[SevenNet-0 (machine-learned potential)] TiV4Si3 (space group I4/mcm), +1.5% biaxial strain in the (001) plane: volume = 13.6 Å³/atom
[PET-OMat-S (machine-learned potential)] orthorhombic ordered Mg0.5Zn0.5S0.5Se0.5 (space group Pmm2), +1% axial strain in the [001] direction: volume = 23.5 Å³/atom
[PBE] monoclinic Hf2Zr4C3N3 (space group C2/m), (100)-plane biaxial strain: +2.4%: volume = 12.9 Å³/atom
[PET-OMAD-S (machine-learned potential)] Co4GeSi3 (space group R3), -2.25% biaxial strain in the (0001) plane: volume = 10.6 Å³/atom
[MACE-MPA-0 (machine-learned potential)] orthorhombic NbZrTi2Si8 (space group Amm2): volume = 15.1 Å³/atom
[PBE] MnP-type PdSi (space group Pnma), -0.75% biaxial strain in the (001) plane: volume = 14.9 Å³/atom [measured: unstrained PdSi (Pnma): volume 14.51 Å³/atom (diffraction)]
[PBEsol] TaNbO4 (space group Cmmm): volume = 11.7 Å³/atom
[PBEsol] trigonal Hf2SnO6 (space group P-3m1): volume = 10.7 Å³/atom
[PET-OMat-S (machine-learned potential)] monoclinic Ti3PtSi4 (space group Pm), +1.5% axial strain in the [010] direction: volume = 15.0 Å³/atom
[r2SCAN+D3(BJ)] monoclinic ordered Hf0.75Ti0.25Se2 (space group C2/m): volume = 24.3 Å³/atom
[PBEsol] trigonal MgCdZnO3 (space group P3m1), (11-20)-plane biaxial strain: +1%: volume = 10.8 Å³/atom
[r2SCAN+D3(BJ)] orthorhombic Ag5PS4I2 (space group Amm2), (001)-plane biaxial strain: +1%: volume = 23.7 Å³/atom
[LDA] orthorhombic WNb2CN2 (space group Immm): volume = 10.4 Å³/atom
[Vashishta (force field)] 15R-SiC, (0001)-plane biaxial strain: -1.2%: volume = 10.1 Å³/atom [measured: unstrained SiC (P3m1): volume 10.35 Å³/atom (diffraction)]
[rigid-ion Morse (force field)] monoclinic ordered Sn0.5Si0.5O2 (space group P2): volume = 14.8 Å³/atom
[MACE-MPA-0 (machine-learned potential)] orthorhombic AgCuO4 (space group Imma), +1% axial strain in the [010] direction: volume = 14.3 Å³/atom
[PBEsol] hexagonal Ta2Al3C4 (space group P63/mmc): volume = 11.1 Å³/atom
[PBEsol] orthorhombic Hf3Zr2CN4 (space group Immm): volume = 11.7 Å³/atom
[PBE] cubic Pb2SnTiO6 (space group Fm-3m), at a pressure of 3 GPa: volume = 13.2 Å³/atom
[PBEsol] monoclinic TaVO5 (space group P21/m): volume = 12.8 Å³/atom [measured: TaVO5 (Pnma): volume 16.19 Å³/atom (diffraction)]
[rev-vdW-DF2] MoP (space group P63/mmc), +2% biaxial strain in the (0001) plane: volume = 14.8 Å³/atom [measured: unstrained MoP (P-6m2): volume 14.35 Å³/atom (diffraction)]
[rigid-ion Morse (force field)] ZrGe2SiO8 (space group Imm2), at 4 GPa: volume = 9.9 Å³/atom
[MEAM (force field)] rhombohedral CoCu (space group R-3m): volume = 11.6 Å³/atom
[LDA] rocksalt TiN, -3% axial strain in the [001] direction: volume = 9.0 Å³/atom [measured: unstrained TiN (Fm-3m): volume 9.51 Å³/atom (diffraction)]
[PBEsol] NiO (space group P42/mmc): volume = 9.6 Å³/atom [measured: NiO (Fm-3m): volume 9.11 Å³/atom (diffraction)]
[AM05] AgInBi2O7 (space group I-4m2), at 2.5 GPa: volume = 15.1 Å³/atom
[PBE] HfZrSe4 (space group Cmmm): volume = 26.8 Å³/atom
[EAM (force field)] β-Ta (space group P42/mnm): volume = 18.3 Å³/atom [measured: Ta (P-421m): volume 18.34 Å³/atom (diffraction)]
[vdW-DF-cx] tetragonal Ba3Mo2O7 (space group I4/mmm): volume = 14.5 Å³/atom
[SevenNet-0 (machine-learned potential)] Mg2ZrTiO6 (space group P4/mmm), at 5 GPa, started as Cmmm: volume = 12.4 Å³/atom
[PBEsol] rhombohedral ordered Ta0.5Nb0.5C (space group R-3m): volume = 11.0 Å³/atom
[PET-OMat-S (machine-learned potential)] Co8GeSi7 (space group Pm): volume = 11.9 Å³/atom